Simulation summary

At the MACE-MPA-0 (machine-learned potential) level, the (001) face of BiGa (space group P4/nmm) (4.7 Å slab) shows a surface energy σ of 0.1 J/m^2. At the SevenNet-0 (machine-learned potential) level, NaLuS2 (space group R-3m) shows a V/N of 22 Å³ per atom. In the lab, NaLuS2 (R-3m) shows a volume of 21.69 Å³/atom (300 K, diffraction). At the PBE level, a slab model of the (0001) surface of ordered In0.25Al0.75 (roughly 8 Å in thickness, outermost In sites occupied by Cd) shows a calculated bandgap energy of 0.0 eV. According to PBEsol, VMoS2Se2 (space group P-6m2) (under +2.4% of biaxial strain in the (0001) plane (on the ordered crystal's own axes)) has a density of states within about 0.4 eV of the Fermi energy of 0.249 states/eV per atom, a spin polarization near the Fermi level of -14.65 % and a largest local spin magnetic moment μ_spin of 1.070 μ_B.